First-principles data

According to DFT (LDA), cubic NaAg₃HfS₄ [P4̄3m, no. 215] has a hole effective mass mh* harmonically averaged over directions of 0.667 m₀. At the DFT-HSE06 level, Mg2CuGaSe4 [I-42m] shows a theoretical minimum direct energy gap of 2.223 eV. According to PBE0, monoclinic silicon carbide [C2/m, no. 12] (uniaxially strained by -1.2% along [100]) has an E(ε) − E(0) of 2.174 meV atom⁻¹ and a uniaxial normal stress (compression negative) of -5.434 GPa. At the SevenNet-l3i5 (machine-learned potential) level, hexagonal Zr₂GeN [P6₃/mmc, no. 194] (remark: without LO-TO splitting) shows a highest-frequency Γ mode without LO–TO splitting of 459 cm⁻¹. According to rVV10, AsOF [Cc] has a cell parameter along the b axis of 9.532 angstrom, a unit cell dimension c of 4.561 angstrom and a crystallographic density Dx of 3.722 g cm⁻³. According to DFT-HSE06, rhombohedral AgNa₂LaI₆ [R3, no. 146] (fixed KNa₂LaI₆ cell) has a theoretical minimum direct energy gap of 4.174 eV. At the DFT-PBEsol level, TlCu2Bi [Pmmn] shows a volume of 20 Å³/atom. At the MACE-MPA-0+D3(BJ) (machine-learned potential) level, rhombohedral Te₂As₂Se [R3̄m, no. 166] (remark: without LO-TO splitting) shows a highest-frequency Γ mode without LO–TO splitting of 217 cm⁻¹. According to DFT-HSE06, trigonal Cd₅HgSe₆ [P31m, no. 157] has a theoretical bandgap of 1.3 eV. According to PET-MAD-S 1.6 (machine-learned potential), trigonal La₆Cu₂SiGeSe₁₄ [P3, no. 143] has a ΔEf of -1.7 eV/atom. According to DFT-HSE06, GaAl3P3Sb [Pmm2] has a theoretical minimum direct energy gap of 1.508 eV. According to PET-OMAD-S (machine-learned potential), triclinic BeAl₂Te₃Se [P1, no. 1] has a volume of 27 Å³/atom. According to DFT-PBEsol, Sc4PSe3 [Pm-3m] (+1% biaxial strain in the (111) plane) has a volume of 19 Å³/atom. According to DFT-HSE06, cubic ordered Si₀.₅Ge₀.₁₂₅Sn₀.₃₇₅ [P4̄3m, no. 215] has a lowest optical-branch frequency at the BZ center (negative for an imaginary mode) of 76.05 cm⁻¹. At the DFT-PBEsol level, tetragonal Cs₃Ag₂Br [P4/mmm, no. 123] shows a Voigt–Reuss–Hill shear modulus of 7.31 GPa, an aggregate Young's modulus Y (VRH) of 18.07 GPa, an elastic constant C11 of 19.29 GPa, an elastic constant C12 of 7.11 GPa and an elastic constant C13 of 7.52 GPa. At the DFT-r2SCAN level, double perovskite Ba₂ErBiO₆ shows a volume of 16 Å³/atom. According to PET-OMAD-S (machine-learned potential), β-nickel monoaluminide (remark: without LO-TO splitting) has a highest-frequency Γ mode without LO–TO splitting of 297 cm⁻¹. According to MACE-MPA-0 (machine-learned potential), rhombohedral Zr₂Ti₂Ru [R3̄m, no. 166] (remark: without LO-TO splitting) has a highest-frequency Γ mode without LO–TO splitting of 189 cm⁻¹. According to DFT-r2SCAN, monoclinic In₂AlPSb₂ [Cm, no. 8] has a volume of 30 Å³/atom. At the optB88-vdW level, monoclinic GeIBr₂ [C2/m, no. 12] shows a ΔEf of -0.8 eV/atom. According to r²SCAN+D4, trigonal AuAlS₂ [P3m1, no. 156] has a hole effective mass mh* harmonically averaged over directions of 0.570 m₀. At the MACE-MPA-0 (machine-learned potential) level, tetragonal YSc₄ [I4/mmm, no. 139] shows a K0 of 48 GPa. According to PET-OMAD-S (machine-learned potential), cubic HfZn₃ [Pm3̄m, no. 221] (fixed NbZn₃ cell) has a Voigt–Reuss–Hill shear modulus of 67.04 GPa, an aggregate Young's modulus Y (VRH) of 169.0 GPa, an elastic constant C11 of 169.3 GPa, an elastic constant C12 of 91.66 GPa, an elastic constant C44 of 96.60 GPa and a Poisson's ratio (Hill) of 0.260. According to DFT-PBEsol, hexagonal Ni₂Co₃Pd [P6̄m2, no. 187] has a net spin moment of 1.1 μ_B/atom. According to DFT-PBEsol, rhombohedral RbClF₂ [R3̄m, no. 166] has a static k value of 6. At the PBEsol+D3(BJ) level, trigonal boron monoselenide [P3̄m1, no. 164] shows a volume of 15 Å³/atom. According to WC, monoclinic Cu₂HgSiSSe₃ [Cm, no. 8] has a volume of 21 Å³/atom. According to DFT-PBEsol, aluminum antimonide (-0.75% biaxial strain parallel to (110)) has a volume of 29 Å³/atom. Experiment gives unstrained AlSb (F-43m) a volume of 28.86 Å³/atom (diffraction). According to DFT-PBEsol, orthorhombic CdHgSeTe [I2₁2₁2₁, no. 24] has a K0 of 46 GPa. According to DFT-r2SCAN, cubic La₃SnO [Pm3̄m, no. 221] has an intrinsic resistivity at 300 K of 42 μΩ cm. At the DFT-HSE06 level, orthorhombic ordered Sn₀.₅Ge₀.₅O₂ [Cmmm, no. 65] shows a volume of 11 Å³/atom. At the DFT-HSE06 level, rhombohedral CdHg₃ZnSe₅ [R3m, no. 160] shows a theoretical minimum direct energy gap of 0.316 eV.